First-principles data

Q: What does r²SCAN give for BiSbSeBr (R-3m)?
A: The average volume per atom is 34.5 Å^3/atom.

Task: estimate the HSE result for ordered PbZr<sub>0.2</sub>Ti<sub>0.8</sub>O<sub>3</sub> (Cmm2).
Answer: average volume per atom 13.7 Å^3/atom

Task: estimate the r²SCAN result for AgCd3InS5 (P1).
Answer: average volume per atom 25.1 Å^3/atom

Q: What does r²SCAN0 give for Ag<sub>7</sub>Hf<sub>6</sub>F<sub>31</sub> (R-3)?
A: The average volume per atom is 12.3 Å^3/atom.

Q: What does r²SCAN give for YZn<sub>3</sub>Ga (I4mm)?
A: The average volume per atom is 17.8 Å^3/atom.

Q: What does r²SCAN+rVV10 give for CaY<sub>2</sub>Te<sub>3</sub> (P-3m1)?
A: The average volume per atom is 29.8 Å^3/atom.

Q: What does r²SCAN give for BaSn<sub>3</sub>O<sub>4</sub> (P-62c)?
A: The average volume per atom is 19.5 Å^3/atom.

Q: What does r²SCAN give for Ba<sub>7</sub>Ir<sub>6</sub>O<sub>19</sub> (C2/m)?
A: The average volume per atom is 14.5 Å^3/atom.
In experiments on it, the volume is 14.58 Å³/atom (diffraction).

Task: estimate the r²SCAN result for BaZnGeSe<sub>4</sub> (Ama2).
Answer: average volume per atom 29.3 Å^3/atom

Q: What does r²SCAN give for BiAsS3 (Pnma)?
A: The average volume per atom is 25.3 Å^3/atom.

Q: What does r²SCANh give for KCuS (Pnma)?
A: The average volume per atom is 29.4 Å^3/atom.

Task: estimate the r²SCANh result for Ba6Mo3O14 (P3).
Answer: average volume per atom 18.2 Å^3/atom

Q: What does HSE give for LaGaTe<sub>2</sub> (Pmc2<sub>1</sub>)?
A: The average volume per atom is 31.4 Å^3/atom.

Q: What does r²SCAN give for BaLaCuO<sub>2</sub>(BO<sub>3</sub>) (P4bm)?
A: The average volume per atom is 13.0 Å^3/atom.
When BaLaCuO2(BO3) (P4bm) is measured, the volume is 12.96 Å³/atom (diffraction).

Q: What does r²SCAN give for CoNb<sub>3</sub>S<sub>6</sub> (P6<sub>3</sub>22)?
A: The average volume per atom is 17.5 Å^3/atom.

Task: estimate the r²SCAN+rVV10 result for CsAs2Te4 (P-1).
Answer: average volume per atom 36.8 Å^3/atom